{"formula": "SiGe3N4O2", "sg": "No. 1", "xc": "SevenNet-0 (machine-learned potential)", "volume [Å³/atom]": 13.7}
{"formula": "barium orthostannate", "sg": "No. 139", "expt.": "volume = 16.17 Å³/atom (diffraction)", "xc": "rigid-ion Morse (force field)", "volume [Å³/atom]": 16.4}
{"formula": "NbWMoReS8", "sg": "Pmm2", "xc": "GFN1-xTB (tight binding)", "remark": "doubtful: it relaxed to a cell whose proportions differ from the given one's by over 8%", "volume [Å³/atom]": 16.9}
{"formula": "YInSi2O7", "sg": "No. 5", "xc": "MACE-MPA-0 (machine-learned potential)", "volume [Å³/atom]": 12.9}
{"formula": "CaMg5W2O12", "sg": "No. 2", "xc": "DFT-PBEsol", "volume [Å³/atom]": 10.9}
{"formula": "AlIn3Ga2Sb6", "sg": "No. 1", "xc": "DFT-r2SCAN", "volume [Å³/atom]": 32.0}
{"formula": "La2Al3Ru", "sg": "No. 166", "xc": "PET-OMat-S (machine-learned potential)", "volume [Å³/atom]": 21.0}
{"formula": "YScAl2O6", "sg": "No. 44", "xc": "DFT-PBEsol", "volume [Å³/atom]": 9.8}
{"formula": "MnP-type CrP", "sg": "Pnma", "expt.": "volume = 12.47 Å³/atom (diffraction)", "xc": "PET-OMat-S (machine-learned potential)", "volume [Å³/atom]": 12.2}
{"formula": "2-manganese tetraphosphide", "sg": "No. 2", "expt.": "volume = 14.61 Å³/atom (diffraction)", "xc": "MACE-MPA-0 (machine-learned potential)", "volume [Å³/atom]": 14.3}
{"formula": "HfSTe", "sg": "No. 156", "xc": "rev-vdW-DF2", "volume [Å³/atom]": 26.2}
{"formula": "TiSi3O8", "sg": "C222", "xc": "DFT-PBEsol", "volume [Å³/atom]": 9.3}
{"formula": "Au6CdZrS6", "sg": "No. 146", "xc": "WC", "volume [Å³/atom]": 21.6}
{"formula": "antifluorite sodium selenide", "sg": "No. 225", "expt.": "volume = 26.31 Å³/atom (diffraction)", "xc": "PET-OMat-S (machine-learned potential)", "volume [Å³/atom]": 26.8}
{"formula": "MgZnO2", "sg": "No. 141", "xc": "DFT-PBE", "volume [Å³/atom]": 9.9}
{"formula": "Ba3ZrSn2O9", "sg": "P-3m1", "xc": "DFT-PBEsol", "volume [Å³/atom]": 14.2}